When V2Se3 in R-3c is calculated with LDA (remark: not the ground state; doubtful), the density of states within about 0.2 eV of the Fermi energy is 0.831 states/eV per atom.
When FePdPt$_2$ in P4/mmm ([110] axis strained uniaxially by -0.75%) is calculated with r²SCAN (remark: without LO-TO splitting), the highest-frequency Γ mode without LO–TO splitting is 215 cm⁻¹.
We ran WC on manganese aluminum in P4/mmm (at 5 GPa) and found that its net magnetization is 0.90 μB per atom.
We ran GGA-PBEsol on PtPdCo$_3$Ni in R3m and found that its density of states within about 0.4 eV of the Fermi energy is 1.340 states/eV per atom, its spin polarization near the Fermi level is -74.86 %, its polycrystalline shear modulus in the Voigt-Reuss-Hill approximation is 86.14 GPa, its polycrystalline Young's modulus (Hill) is 229.7 GPa, its ω$_{max}$(Γ) of the simulation cell is 398.6 cm⁻¹ and its maximum spin magnetic moment on a single atom is 1.850 Bohr magnetons.
We ran rVV10 on InGa$_2$TeSe$_2$ in P3m1 (ε$_{biax}$ = +1.2% in the (0001) plane) and found that its V/N is 29.7 Å3/atom.
When ZrVAs in Fmmm is calculated with SCAN+rVV10, the V/N is 16.4 Å3/atom.
We ran LDA on Au2In in I4/mmm and found that its calculated E$_{gap}$ is 0.00 eV.
We ran HSE06+BSE on scheelite-type BaWO4 in I41/a (+2.4% shear strain between [110] and [001]) and found that its binding energy of the lowest zero-momentum exciton is 2.075 eV, its E$_{opt}$ (first bright exciton) is 4.723 eV and its index of refraction at 589 nm (excitons included) is 1.914. Measurements on unstrained BaWO4 (I41/a) find a refractive index of 1.84.
We ran OFR2 on TiPt$_5$P in P4/mmm and found that its density of states within about 0.2 eV of the Fermi energy is 0.576 states/eV per atom.
We ran GGA-PBEsol on TaSiC2 in R3m and found that its density of states within about 0.2 eV of the Fermi energy is 0.388 states/eV per atom, its average electron speed at the Fermi level is 3.666 10⁵ m/s, its polycrystalline shear modulus in the Voigt-Reuss-Hill approximation is 92.26 GPa, its polycrystalline Young's modulus (Hill) is 241.3 GPa, its single-crystal elastic constant C11 is 399.5 GPa and its single-crystal elastic constant C12 is 122.8 GPa.
We ran SOGGA on Cd$_2$Hg$_4$STe$_5$ in P3m1 ([1$\bar{1}$00] axis strained uniaxially by +1.5%) (remark: without LO-TO splitting) and found that its highest-frequency Γ mode without LO–TO splitting is 264 cm⁻¹.
When In3Al4P4As3 in R3m is calculated with GGA-PBEsol, the formation energy per atom is -0.35 eV atom⁻¹.
We ran r²SCAN on TaCu$_2$ in P6/mmm (remark: without LO-TO splitting) and found that its highest-frequency Γ mode without LO–TO splitting is 255 cm⁻¹.
When V$_4$AgCuC$_2$ in P$\bar{6}$m2 is calculated with r²SCAN, the V/N is 11.9 Å3/atom.
We ran GGA-PBEsol on zinc telluride in P6$_4$22 (+2.25% shear deformation between [0001] and [1$\bar{1}$00]) and found that its E$_{strained}$ − E$_{unstrained}$ is 1.245 meV atom⁻¹ and its shear stress τ is 0.706 GPa.
When Ta5Cu in C2/m is calculated with HSE, the density of states within about 0.2 eV of the Fermi energy is 0.659 states/eV per atom.
When Ni2SnSb in P-6m2 (-1.2% biaxial strain in the (0001) plane) is calculated with HSE, the calculated E$_{gap}$ is 0.00 eV.
We ran DD-RSH-CAM on LuBiV$_2$O$_8$ in I$\bar{4}$ and found that its calculated E$_{gap}$ is 4.26 eV.
When NbTa$_2$W$_3$ in P$\bar{3}$m1 is calculated with PET-OMat-S (machine-learned potential), the bulk modulus K is 235 GPa.
When Si3GeC6 in Cm (-0.75% biaxial strain in the (100) plane) is calculated with OFR2, the E$_{strained}$ − E$_{unstrained}$ is 1.971 meV atom⁻¹ and the half-trace of the in-plane stress tensor (compression negative) is -3.626 GPa.
When barium hexafluorostannate in R$\bar{3}$m (uniaxially strained by +2% along [11$\bar{2}$0], zero transverse strain) is calculated with GGA-PBEsol, the calculated E$_{gap}$ is 5.02 eV.
We ran r²SCAN on rutile-type zirconium dioxide and found that its single-crystal elastic constant C44 is 99.76 GPa, its ω$_{max}$(Γ) of the simulation cell is 778.9 cm⁻¹ and its ν$_H$ is 0.299. When ZrO2 (monoclinic, P21/c) is measured, the Poisson's ratio is 0.3 (ceramic).
When K$_2$NaPO$_4$ in I$\bar{4}$ is calculated with RS-DDH, the calculated minimum direct band gap is 8.177 eV.
We ran r²SCAN on chalcopyrite AGSe and found that its V/N is 24.9 Å3/atom. Experiment gives AgGaSe2 (I-42d) a volume of 24.26 Å³/atom (diffraction).